Computed values

When ordered Cd0.875Zn0.125S0.5Te0.5 (R3m) (uniaxially strained by +2% along [0001]) is calculated with DFT (PBEsol), the volume is 29 Å³/atom.
When IrPtNi6Si8 (Pm) is calculated with vdW-DF-cx, the density of states within about 0.4 eV of the Fermi level is 0.277 states/eV per atom.
When a sheet of Sb2Te2S is calculated with DFT (PBE), the mean distance to the nearest neighbour is 2.958 Å, the height between the outermost atoms is 6.884 Å, the lattice constant a is 4.175 Å and the mean distance from the Sb site to its 6 nearest neighbours is 2.962 Å.
We ran MACE-MPA-0 (machine-learned potential) on CsLuTi2O6 (Amm2) and found that its volume is 13 Å³/atom.
We ran WC on Ca3SiS (P3m1) and found that its volume is 27 Å³/atom.
When alpha-GaPO4 (P3_121) is calculated with PBE0@PBE, the calculated smallest direct gap is 7.211 eV. When GaPO4 (P3121) is measured, the band gap is 7.1 eV.
When diamond-cubic Ge is calculated with GFN1-xTB (tight binding), the bulk modulus is 69 GPa. In experiments on it, the bulk modulus is 77 GPa (experimental reference value).
We ran DFT (PBE) on α-PbO2-type SnO2 (remark: doubtful) and found that its hole mass (harmonic mean over directions) is 2.268 m_e.